Calculated properties

| Compound | Symmetry | Method | Cell volume per atom [A^3/atom] | measured |
|---|---|---|---|---|
| corundum-type In2O3 | R-3c | GGA-PBEsol | 12.8 | volume 12.61 Å³/atom (diffraction) |